1. GaIn2N3 (#164), using the Sc2GaN3 cell parameters: GGA-PBE computed smallest direct gap 1.131 eV
2. tetragonal SrC2, [110] axis strained uniaxially by -1%: r²SCAN energy relative to the unstrained cell 0.644 meV/atom, uniaxial stress, positive in tension -1.028 GPa
3. L10 CuNi (#123): GGA-PBEsol phonon-limited resistivity at 300 K 4.0 μΩ cm
4. Ta2MoN3 (P-62m): MACE-MPA-0 (machine-learned potential) formation energy -0.78 eV/atom
5. 3C-SiC: PBEsol on HSE06 bands+SOC electron mobility at 300 K (mean over directions) 2025 cm²/(V s), electron mobility at 300 K (along the stress) 2025 cm²/(V s), electron mobility at 300 K (across the stress, on average) 2025 cm²/(V s), hole mobility at 300 K (mean over directions) 169.0 cm²/(V s), hole mobility at 300 K (along the stress) 169.0 cm²/(V s), hole mobility at 300 K (across the stress, on average) 169.0 cm²/(V s); vs measured: electron mobility = 950 cm²/(V s) (zincblende, 298 K), hole mobility = 40 cm²/(V s) (3C, 298 K)
6. TiWCo6 (P-6m2): GGA-PBEsol volume 11.1 Å³/atom
7. TiNbAl2 (I-4m2): DFT-LDA density of states within about 0.2 eV of the Fermi level 0.683 states/eV per atom, mean Fermi velocity 3.248 10⁵ m/s
8. MgTe (#216): PET-OMAD-S (machine-learned potential) Poisson's ratio (Hill average) 0.397, longitudinal speed of sound in a polycrystal 3.728 km/s, transverse speed of sound in a polycrystal 1.544 km/s, elastic Debye temperature 161.6 K
9. zinc-blende GaAs (F-43m): GFN1-xTB (tight binding) volume 24.1 Å³/atom; vs measured: volume = 22.59 Å³/atom (diffraction)
10. 2H-ZnSe: GGA-PBEsol shear modulus (Hill average) 28.11 GPa, Young's modulus (Hill average) 73.78 GPa, elastic constant C11 105.8 GPa, elastic constant C12 50.57 GPa, elastic constant C13 38.28 GPa; vs measured: ZnSe (F-43m): shear modulus = 29.1 GPa; ZnSe (zincblende, F-43m): Young's modulus = 67 GPa
11. rock-salt ZrN (Fm-3m): WC density of states within about 0.4 eV of the Fermi level 0.327 states/eV per atom
12. Cu (Fm-3m), at 4 GPa: GFN1-xTB (tight binding) volume 13.3 Å³/atom; vs measured: Cu (Fm-3m) at ambient pressure: volume = 11.81 Å³/atom (diffraction)
13. Al2AgTi (#123): GGA-PBEsol (remark: without LO-TO splitting) highest zone-center phonon frequency 293 cm-1
14. ilmenite-type MgSnO3 (R-3): GGA-PBEsol (remark: without LO-TO splitting) highest zone-center phonon frequency 615 cm-1
15. WNb2CN2 (#187): GGA-PBE volume 10.9 Å³/atom
16. ZnMgSe2 (#156), biaxially strained by -1% in the (0001) plane: revTPSS hole mass (harmonic mean over directions) 0.370 m_e, energy relative to the unstrained cell 2.371 meV/atom, mean in-plane stress, positive in tension -0.982 GPa